Na₂CaMnP₂O₈ (space group P3̄m1) | r2SCAN | V/N 12 A^3/atom
calcium pyroniobate (Ca₂Nb₂O₇) (space group C2/m), +2% biaxial strain in the (001) plane | PBEsol | V/N 16 A^3/atom [lab value: unstrained Ca2Nb2O7 (Pna21): volume = 12.72 Å³/atom (diffraction)]
ordered ZnTe₀.₅Se₀.₅ (space group P4̄m2) | LAK | V/N 27 A^3/atom
CuRh₅Al₉ (space group R3), at 3 GPa | MACE-MPA-0 (machine-learned potential) | V/N 15 A^3/atom
HfPtS₃Te (space group P3m1) | r2SCAN+rVV10 | V/N 23 A^3/atom
Pd₅Ag (space group C2/m), -2% biaxial strain in the (001) plane | PET-OMat-S (machine-learned potential) | V/N 15 A^3/atom
C₂F₆Hg₂O₆S₂ (space group P1̄), at 6 GPa | LDA | V/N 11 A^3/atom [lab value: C2F6Hg2O6S2 (P-1) at ambient pressure: volume = 15.53 Å³/atom (diffraction)]
Sc₄Sb₂GeP (space group P3̄m1) | r2SCAN | V/N 23 A^3/atom
AgAl₃Bi₂Se₂ (space group P4̄m2), at 2 GPa | PET-OMat-S (machine-learned potential) | V/N 28 A^3/atom
Ti₅Ge₃Se (space group P6₃/mcm) | N12 | V/N 15 A^3/atom
In₅N₄P (space group R3m) | GFN1-xTB (tight binding) | V/N 19 A^3/atom
BaPb (space group P1̄) | HISS | V/N 38 A^3/atom
LuAuSi (space group P6̄m2), +1.5% uniaxial strain along [0001] | r2SCAN | V/N 19 A^3/atom [lab value: unstrained LuAuSi (P-6m2): volume = 18.79 Å³/atom (diffraction)]
cubic tantalum carbide | HSE12 | V/N 11 A^3/atom [lab value: volume = 11.04 Å³/atom (diffraction)]
Ag₂ScTlS₄ (space group I4̄) | PBEsol | V/N 24 A^3/atom
coesite (silica) (space group C2/c), -1.6% uniaxial strain along [001] | HSE06 | V/N 11 A^3/atom [lab value: unstrained SiO2 (C2/c): volume = 11.38 Å³/atom (diffraction)]
AlB2-type zirconium diboride (space group P6/mmm), -3% uniaxial strain along [1-100] | HSEsol | V/N 10 A^3/atom [lab value: unstrained ZrB2 (P6/mmm): volume = 10.18 Å³/atom (diffraction)]
ZrCuSn (space group Pnma) | PET-OMAD-S (machine-learned potential) | V/N 18 A^3/atom
Nb5Pb (space group Cmmm) | r2SCAN | V/N 19 A^3/atom
Ac₂SeTeBr₂ (space group P3̄m1) | r2SCAN+rVV10 | V/N 31 A^3/atom
Fe2Pt2Ni3 (space group Cmmm), -0.5% uniaxial strain along [100] | PBEsol | V/N 12 A^3/atom
Ta₄MoRuC₂N₄ (space group Cm) | AM05 | V/N 11 A^3/atom
Ti₂Nb₄Ni₉ (space group Cm) | r2SCAN | V/N 13 A^3/atom
YCuS₂ (space group P3m1) | r2SCAN | V/N 20 A^3/atom [lab value: YCuS2 (Pnma): volume = 21.06 Å³/atom (diffraction)]